First-principles data

| formula | symmetry | system | experiment | method | remark | result |
|---|---|---|---|---|---|---|
| CaCu5-type LaNi5 | P6/mmm | - | - | DFT (LDA) | - | spin moment at the Ni site 0.08 Bohr magnetons |
| HgCl$_{2}$ | Pnma | structure from r2SCAN with the rVV10 vdW correction | band gap = 4.4 eV | LC-ωPBE | - | calculated direct gap E$_{g}$^dir 9.64 eV |
| CuDyGe | P6$_{3}$mc | - | a = 4.231, c = 7.179 Å (polycrystal, 300 K, powder XRD) | rVV10 | - | a 4.294 angstrom; unit-cell edge length c 7.258 angstrom |
| Sc$_{2}$CdS$_{4}$ thiospinel | - | - | a = 10.733 Å (spinel) | DFT-PBE | - | a 10.819 angstrom |
| Ba$_{3}$GeS$_{5}$ | Pnma | - | - | optB88-vdW | - | formation enthalpy -1.77 eV per atom |
| C15 Pt$_{2}$Gd | - | - | a = 7.577 Å (C15 Cu2Mg type) | DFT-r2SCAN | - | a 7.675 angstrom |
| GdSi | Pnma | - | saturation moment per atom = 3.65 μB (single crystal, in a saturating field, 4.2 K, pulsed-field magnetization up to 40 T) | B3LYP | in its own antiferromagnetic order | magnetic moment per atom 0.00 μ_B/atom |
| ZrGeTe$_{4}$ | Cmc2$_{1}$ | - | volume = 29.04 Å³/atom (150 K, diffraction) | DFT (LDA) | - | V/N 27.7 Å³ per atom |
| rutile RuO$_{2}$ | - | - | - | RPBE | - | magnetic moment per atom 0.00 μ_B/atom |
| alpha-La$_{2}$S$_{3}$ | - | - | a = 7.66, b = 4.22, c = 15.95 Å (diffraction, on the paper's own axes) | r²SCAN+D3 | - | a 7.580 angstrom; unit-cell parameter b 4.146 angstrom; unit-cell edge length c 15.828 angstrom |
| rock-salt EuS | Fm-3m | - | cohesive energy = 204.8 kcal/mol (298 K) | r²SCAN+rVV10 | - | cohesive energy (E$_{c}$) 5.23 eV per atom |
| CdCl2-type CoCl$_{2}$ | - | - | - | B3LYP | it relaxed far from the starting structure; in its own antiferromagnetic order | magnetic moment per atom 0.00 μ_B/atom |
| AgGdGe | P$\bar{6}$2m | - | - | HSEsol | - | spin moment at the Gd site 7.10 Bohr magnetons |
| rock-salt EuTe | Fm-3m | - | ordered moment = 6.94 μB (NaCl type, for Eu, extrapolated to 0 K) | DFT-PBEsol | - | spin moment at the Eu site 6.78 Bohr magnetons |
| LaPO4 | P21/c | - | volume = 12.79 Å³/atom (diffraction) | PBE0 | - | V/N 12.9 Å³ per atom |
| tetragonal WBaO$_{4}$ | - | - | - | PBE+D3 | the highest polar mode's | Γ-point TO mode frequency 791 cm-1 |
| spinel In$_{2}$CdO$_{4}$ | Fd$\bar{3}$m | - | volume = 13.75 Å³/atom (diffraction) | PBE+D3 | - | V/N 14.2 Å³ per atom |
| sphalerite (ZnS) | - | geometry optimized with r2SCAN | band gap = 3.8 eV (cubic, single crystal) | G0W0 from r²SCAN | - | calculated band gap E$_{g}$ 3.74 eV |
| tetragonal PtS | - | - | formation enthalpy = -83.1 kJ/mol (cooperite (B17), 298 K) | r²SCAN-L | - | formation enthalpy -0.49 eV per atom |
| K2CrO4 | Pnma | - | - | optB88-vdW | without LO-TO splitting | highest Γ-point phonon frequency 945 cm-1 |
| monoclinic GeP | C2/m | - | formation enthalpy = -21 kJ/mol, or -0.11 eV/atom (298.15 K) | MS2 | - | formation enthalpy -0.04 eV per atom |
| ZrSiO$_{4}$ | I4$_{1}$/amd | - | a = 6.58, c = 5.93 Å (zircon) | DFT (LDA) | - | a 6.561 angstrom; unit-cell edge length c 5.936 angstrom |
| BGO (Bi$_{4}$Ge$_{3}$O$_{12}$) | - | - | band gap = 4.1 eV (eulytite, 298 K, approximate) | PBE0 | - | calculated band gap E$_{g}$ 5.71 eV |
| YCd4O(BO3)3 | Cm | - | volume = 11.94 Å³/atom (293 K, diffraction) | DFT-PBEsol | - | V/N 11.8 Å³ per atom |
| CsCdAuS2 | Cmme | - | a = 6.583, b = 14.055, c = 6.037 Å (diffraction, on the paper's own axes) | revTPSS | - | a 6.575 angstrom; unit-cell parameter b 14.312 angstrom; unit-cell edge length c 5.962 angstrom |
| SrHI$_{3}$O$_{9}$ | P2$_{1}$/c | - | - | DFT-r2SCAN | - | cohesive energy (E$_{c}$) 3.30 eV per atom |
| zinc-blende GaAs | F$\bar{4}$3m | - | volume = 22.59 Å³/atom (diffraction) | optB88-vdW | - | V/N 23.6 Å³ per atom |
| α-MnS | Fm$\bar{3}$m | - | - | r²SCANh | - | calculated band gap E$_{g}$ 2.76 eV |
| MoCeO$_{4}$Cl | Pc | - | - | DFT-HSE06 | - | formation enthalpy -2.59 eV per atom |
| NiTa$_{2}$S$_{5}$ | Cmcm | - | - | DFT-r2SCAN | - | cohesive energy (E$_{c}$) 5.49 eV per atom |
| 211 MAX phase AlV$_{2}$C | - | - | - | DFT-r2SCAN | - | cohesive energy (E$_{c}$) 5.72 eV per atom |
| Cr$_{3}$B$_{4}$ | Immm | - | formation enthalpy = -281.2 kJ/mol (orthorhombic, 298 K) | PBE+D3 | - | formation enthalpy -0.51 eV per atom |